First-principles data

compound, space group, case, experiment, method, remark, average volume per atom [Å3/atom]
hexagonal W3N, No. 182, -, -, r²SCAN, -, 13.3
tetragonal hafnium silicon selenide, No. 129, "(100) biaxial strain, ε = -1%", unstrained HfSiSe (P4/nmm): volume = 18.27 Å³/atom (diffraction), GGA-PBEsol, -, 17.3
cubic Mn2FeAs, No. 216, "(110) biaxial strain, ε = +3%", -, LDA, -, 11.3
orthorhombic Ti6Co5Ir, No. 71, uniaxial strain ε = +2% along [010], -, PET-OMat-S (machine-learned potential), -, 13.7
Sr2LuFeO6, Fm-3m, -, -, GGA-PBEsol, -, 12.5
rhombohedral NbSnPtSe6, No. 146, -, -, rVV10, -, 25.2
rhombohedral Co5In2Ni, No. 160, -, -, PET-OMat-S (machine-learned potential), -, 13.8
CePtIn2, Cmcm, -, -, r²SCAN, doubtful: the cell isn't fully relaxed, 23.0
orthorhombic Ba3Sn5, No. 63, "(001) biaxial strain, ε = +3%", unstrained Ba3Sn5 (Cmcm): volume = 34.51 Å³/atom (diffraction), r²SCAN, -, 37.2
orthorhombic Hg3ZnS4, No. 38, ordered Ima2 structure, -, HSE06, -, 24.4
Sr2RuFeO6, C2/m, +0.5% uniaxial strain along [100], -, PET-OMat-S (machine-learned potential), -, 12.4
orthorhombic KInS2, No. 33, -, KInS2 (C2/c): volume = 27.91 Å³/atom (diffraction), GGA-PBEsol, -, 27.9
CaMg2CdTe3Se, C2/m, -, -, PET-OMat-S (machine-learned potential), -, 27.6
CdZnS2, P3m1, -2% biaxial strain in the (0001) plane, -, LDA, -, 20.9
orthorhombic Hg2MgZnSe4, No. 42, -, -, GGA-PBEsol, -, 26.5
orthorhombic Sr4GaSi3, No. 25, uniaxial strain ε = -1% along [001], -, r²SCAN, -, 28.4
wurtzite manganese telluride, -, "(10-10) biaxial strain, ε = +2%", unstrained MnTe (P63/mmc): volume = 25.25 Å³/atom (diffraction), SevenNet-0 (machine-learned potential), not the ground state, 33.0
Zn2In2GaGe, P1, -1.6% biaxial strain in the (001) plane, -, HSE06, doubtful: this method may have relaxed the cell to another structure than the given one, 20.1
cubic Zr6AuSn, No. 200, -, -, GGA-PBEsol, -, 20.8
SnTe, F-43m, -, SnTe (Fm-3m): volume = 31.55 Å³/atom (diffraction), GGA-PBEsol, -, 44.5
rhombohedral Hg2Mg5S4Se3, No. 160, "(11-20) biaxial strain, ε = +1.5%", -, PET-MAD-S 1.6+D3(BJ) (machine-learned potential), -, 25.1
tetragonal Sr2HfO4, No. 139, external pressure of 15 GPa, -, GGA-PBEsol, -, 13.7
tetragonal Pt4Ag3Sn, No. 139, -, -, SG4, -, 16.0
monoclinic CaGe3Te4, No. 6, -, -, r²SCAN, -, 29.0
rhombohedral InGa6N7, No. 160, -, -, GFN1-xTB (tight binding), -, 13.4
orthorhombic yttrium scandate, No. 62, uniaxial strain ε = +1% along [100], -, GGA-PBEsol, -, 12.1
trigonal BaYZn2Ga2, No. 164, -, -, GGA-PBEsol, -, 23.1
tetragonal CoAl5, No. 123, -, -, OFR2, -, 14.3
trigonal ZnBiP, No. 156, -, -, MACE-MPA-0 (machine-learned potential), -, 22.1
trigonal BaFeRhO6, No. 149, external pressure of 1.5 GPa, -, r²SCAN-L, doubtful, 13.9
rhombohedral Ba2IrAl, No. 160, -, -, SOGGA, -, 34.9
tetragonal MgAu5Hg2, No. 139, -, -, vdW-DF3-opt2, -, 18.5